Pb₃S₂Se (space group P3̄m1, no. 164) was studied in PET-OMat-S (machine-learned potential), where its volume equals 28.0 Å³/atom.

Within GGA-PBEsol, the (11-20) surface of Ge3SSeTe (space group P3m1) (4.0 Å film) is found to have a mean distance to the nearest neighbour of 2.525 Å, a distance between the film's outermost nuclei of 2.358 Å and a shortest distance between two atoms of 2.413 Å.

Within r2SCAN meta-GGA, strontium titanium niobium oxide (Sr₂TiNbO₆) (space group P4/mmm, no. 123) (remark: doubtful: it includes the strain energy of another functional's geometry) is found to have a formation energy of -3.26 eV/atom.

The (010) facet of magnesium zinc oxide (MgZnO₂) (space group Pmc2₁, no. 26) (11.2 Å film) was studied in GGA-PBEsol, where its theoretical smallest direct gap equals 1.735 eV. In the lab, MgZnO2 (alloy, P63mc) shows a band gap of 4.5 eV (film).

Within revPBE+D3(BJ), the ilmenite-type LiAsO₃(112̄0) surface (space group R3̄, no. 148) (7.2 Å film) is found to have an ionization potential of 7.54 eV.

The (11-20) surface of InGaAsBi (space group R3m) (8.9 Å film) was studied in PET-OMat-S+D3(BJ) (machine-learned potential), where its surface energy equals 0.55 J/m2.

Within r2SCAN meta-GGA, the NbSiC₂(112̄0) surface (space group P6₃mc, no. 186) (8.0 Å film) is found to have a density of states within about 0.2 eV of the Fermi level of 0.336 states/eV per atom.

Within GGA-PBEsol, Fe substituting for W (next to 2 Mo and 6 W) in TaW5Mo2 (space group Pm) (1 in 20) is found to have a lattice constant a of 2.734 Å, a lattice constant b of 4.457 Å, a lattice constant c of 10.33 Å, a mean distance from the doped site to its 8 nearest neighbours of 2.707 Å and a change in volume per atom of -0.737 %.

Within GGA-PBE, Si substituting for Al (next to 1 N) in GaAl3N3P (space group P3m1) (1 in 12) is found to have a lattice constant a of 3.316 Å, a lattice constant c of 10.96 Å, a mean distance from the doped site to its nearest neighbour of 1.838 Å and a change in volume per atom of -0.077 %.

The (001) facet of Nb-W-Mo compound NbWMo (space group Cmcm, no. 63) (4.6 Å film) was studied in GGA-PBE, where its surface energy equals 2.71 J/m2.

Within GGA-PBEsol, alpha-PbO (space group P4/nmm, no. 129) (under -1.5% of biaxial strain in the (001) plane) is found to have a theoretical widest gap near the Fermi level of 1.164 eV and a theoretical gap between filled and empty levels of 1.164 eV. When unstrained PbO (α-PbO litharge, tetragonal, P4/nmm) is measured, the band gap is 1.92 eV.

Na4MgCdCl8 (space group P2/m) was studied in SevenNet-l3i5 (machine-learned potential), where its transverse speed of sound in a polycrystal equals 1.990 km/s and its elastic Debye temperature equals 230.4 K.

the Cr₃TaCN₃(112̄0) surface (space group P3m1, no. 156) (5.5 Å film) was studied in MACE-MPA-0 (machine-learned potential), where its surface energy equals 1.67 J/m2.

A Zr dopant on a Hf site (4-fold site) in hafnium germanide (Hf₃Ge₂) (space group P4/mbm, no. 127) (16.7% Zr) was studied in DFT-LDA, where its density of states within about 0.4 eV of the Fermi level equals 0.651 states/eV per atom.

A free-standing 2D crystal of PbSnSe₂Te (space group R3m, no. 160) (2 layers) was studied in GGA-PBE, where its density of states within about 0.2 eV of the Fermi level equals 0.396 states/eV per atom.

Ag substituting for Ru (site 1 of 2) in WMoRu6 (space group P-6m2) (16.7% Ag) was studied in r2SCAN meta-GGA, where its density of states within about 0.4 eV of the Fermi level equals 0.737 states/eV per atom.

A slab cut parallel to the (110) plane of Pt-Cd-Pb compound PtCdPb (about 9 Å thick, with Li for the outermost Cd) was studied in GGA-PBEsol, where its mean distance to the nearest neighbour equals 2.715 Å, its height between the outermost atoms equals 6.909 Å and its distance from a replaced site to the nearest atom of the rest of the film equals 2.721 Å.

Within PBE+rVV10L, a neutral native O interstitial in indium scandium oxide (InScO₃) (space group P6₃/mmc, no. 194) (30-atom cell, from the pure elements) (remark: doubtful: it includes the strain energy of another functional's geometry) is found to have a formation energy of 1.16 eV.

The (010) surface of Cd3ZnTe4 (space group Cm) (4.5 Å film) was studied in r2SCAN meta-GGA, where its electron affinity equals 2.96 eV.

Within GGA-PBE, a neutral Fe vacancy in FeAl (space group Pm-3m) (32-atom cell) is found to have a density of states within about 0.4 eV of the Fermi level of 1.048 states/eV per atom, a spin polarisation near the Fermi level of -62.76 %, a net spin moment of the cell of 11.07 μB and a largest spin moment on one atom of 1.893 μB.

A neutral Te vacancy in PdTeSe (space group P3m1) (27-atom cell, from the pure elements) was studied in PET-MAD-S 1.6 (machine-learned potential), where its formation energy equals 1.43 eV.

Within SCAN, a Ga dopant on a Si site in willemite-II Si₃N₄ (1 in 12) is found to have a net spin moment of the cell of 1 μB and a largest spin moment on one atom of 0.042 μB.

the Al₂CO(112̄0) surface (space group P6̄m2, no. 187) (6.9 Å film) was studied in GGA-PBE, where its ionization potential equals 5.21 eV.

In₂Al₃As₂P₃ (space group Cm, no. 8) was studied in MACE-MPA-0 (machine-learned potential), where its volume equals 23.8 Å³/atom.

The (110) surface of CdO (space group F-43m) (7.2 Å film) was studied in HSE06+D3(BJ), where its electron affinity equals 4.80 eV.

A sheet of ZrTi2Se6 was studied in PET-MAD-S 1.6 (machine-learned potential) (remark: doubtful: the cell and its end members may not have kept one structure), where its energy of mixing from TiSe2 and ZrSe2 as such sheets equals 20.46 meV/atom.

Within GGA-PBE, a N dopant on a S site in Li₅CuO₂S (space group P4/mmm, no. 123) (1 in 4) is found to have a lattice constant a of 3.806 Å, a lattice constant c of 7.631 Å, a mean distance from the doped site to its 12 nearest neighbours of 2.504 Å and a change in volume per atom of -3.073 %.

Within PBE0@PBE, monoclinic Ga₂O₃ is found to have a theoretical band gap of 4.42 eV. Experiment gives it a band gap of 4.9 eV (monoclinic).

The (100) facet of scandium indium nitride (Sc₂InN₃) (space group C2/m, no. 12) (20.4 Å film) was studied in GGA-PBEsol, where its mean distance to the nearest neighbour equals 2.222 Å, its distance between the film's outermost nuclei equals 18.12 Å and its shortest distance between two atoms equals 2.164 Å.

A neutral Cd vacancy (site 2 of 2) in Cd₂SeSO₈ (space group Pm, no. 6) (24-atom cell) was studied in r2SCAN meta-GGA, where its theoretical widest gap near the Fermi level equals 2.744 eV and its theoretical gap between filled and empty levels equals 0.000 eV.

A free-standing 2D crystal of Pb₃Bi₂Sb₄Te₁₂ was studied in HSE06 hybrid DFT, where its theoretical band gap equals 1.23 eV.

Within LDA (VWN), the (111) facet of Ti-Ag compound TiAg₃ (space group Pm3̄m, no. 221) (7.1 Å film) is found to have a magnetic moment of 0.42 μB/atom.